At the Tersoff (force field) level, 6H-SiC [#186] (started as P63mc (form 2)) shows a total energy with respect to the P63mc structure (form 1) of 0.00 meV/atom.

According to LDA, beta-InSe (remark: without LO-TO splitting) has an ω_max(Γ) of 229 cm-1. As measured, it has a highest zone-centre phonon of 227 cm⁻¹ (micro-Raman at room temperature).

According to GGA-PBE, AlPb₂TaO₆ [#38] has a volume per atom of 12.6 Å^3/atom.

At the LDA level, GeTaCSn [#156] shows a DOS near EF (about ±0.2 eV) of 0.513 states/eV per atom.

At the PET-OMat-S (machine-learned potential) level, CeNiSn [P63/mmc] (at 0.5 GPa) shows a volume per atom of 21.9 Å^3/atom. In the lab, CeNiSn (Pnma) at ambient pressure shows a volume of 21.77 Å³/atom (diffraction).

According to RPBE, W₃Mo [#10] (remark: doubtful: it includes the strain energy of another functional's geometry) has an E_f of 0.00 eV per atom.

According to r²SCAN, a sheet of HfSn3Se6S2 (+1.5% biaxial strain in its plane) has an ionization potential of 6.61 eV.

According to GGA-PBE, LaGa₃B₄O₁₂ [#155] (remark: doubtful) has an orientationally averaged effective hole mass (harmonic average) of 3.323 m₀.

According to GGA-PBE, RuCo₄Si₁₀ [#12] (+0.75% uniaxial strain along [010]) has an a of 12.21 angstrom, a lattice parameter b of 3.838 angstrom, a lattice parameter c of 9.193 angstrom, a density of 5.171 g/cm3, a mean distance to the closest neighbouring atom of 2.305 angstrom and a minimum first-shell coordination distance d_min of Co of 2.273 angstrom.

At the GFN1-xTB (tight binding) level, SnSi₇ [#215] (-0.5% biaxial strain in the (001) plane) shows a volume per atom of 22.9 Å^3/atom.

At the revPBE level, MgSiNSb [#156] (remark: doubtful: the gap is so narrow that the bands may be inverted) shows an orientationally averaged effective hole mass (harmonic average) of 0.206 m₀.

At the PW91 level, InGa2N3 [Cm] (-2% uniaxial strain along [010]) shows a theoretical minimum direct energy gap of 0.449 eV.